Calculated properties

According to PBE, 4H-germanium (remark: without LO-TO splitting) has a highest Γ-point phonon frequency of 279 cm^-1. Measurements on Ge (diamond, Fd-3m) find a highest zone-centre phonon of 300.7 cm⁻¹ (single crystal, 298 K, Raman scattering).
At the PET-OMat-S (machine-learned potential) level, Au4Cu5Sn3 (P3m1) (remark: without LO-TO splitting) shows a highest Γ-point phonon frequency of 150 cm^-1.
According to PET-OMat-S (machine-learned potential), tetragonal ordered InAs$_{0.5}$Sb$_{0.5}$ (#115) (remark: without LO-TO splitting) has a highest Γ-point phonon frequency of 185 cm^-1.
At the PBE level, orthorhombic GaInNSb (#25) (remark: without LO-TO splitting) shows a highest Γ-point phonon frequency of 487 cm^-1.
According to PBEsol, trigonal Sn$_{3}$PdAu$_{2}$ (#164) (remark: without LO-TO splitting) has a highest Γ-point phonon frequency of 187 cm^-1.
At the RPBE level, rocksalt niobium monocarbide (#225) (remark: without LO-TO splitting) shows a highest Γ-point phonon frequency of 512 cm^-1. When NbC (Fm-3m) is measured, the zone-centre TO phonon is 17 THz (zone-centre optical mode, TO and LO not distinguished).
At the PBEsol level, cubic lithium oxide (Li$_{2}$O) (#225) ((110) plane strained biaxially by +3.6%) (remark: without LO-TO splitting) shows a highest Γ-point phonon frequency of 532 cm^-1. Measurements on unstrained Li2O (antifluorite, Fm-3m) find a highest zone-centre phonon of 520 cm⁻¹ (powder, Raman spectroscopy).
According to LDA, tetragonal PbCdS$_{2}$ (#115) (constrained to the CdHgS$_{2}$ lattice) (remark: without LO-TO splitting) has a highest Γ-point phonon frequency of 341 cm^-1.
According to r2SCAN+rVV10, cubic TiPbBa$_{2}$O$_{6}$ (#225) (remark: without LO-TO splitting) has a highest Γ-point phonon frequency of 746 cm^-1.
At the GFN1-xTB (tight binding) level, SiGe (R-3m) (-2% biaxial strain in the (0001) plane) (remark: without LO-TO splitting) shows a highest Γ-point phonon frequency of 467 cm^-1. Measurements on Si0.5Ge0.5 (diamond-type random alloy, Fd-3m) find a highest zone-centre phonon of 490 cm⁻¹ (film, 300 K, Raman scattering).
At the SevenNet-0 (machine-learned potential) level, hexagonal Ir$_{3}$Ru$_{7}$ (#187) (remark: without LO-TO splitting) shows a highest Γ-point phonon frequency of 233 cm^-1.
At the r2SCAN level, NbP (I41md) (remark: without LO-TO splitting) shows a highest Γ-point phonon frequency of 389 cm^-1. Measurements on NbP (I41md) find a highest zone-centre phonon of 389.2 cm⁻¹ (non-centrosymmetric body-centred tetragonal (NbAs type), single crystal, 300 K, polarized micro-Raman).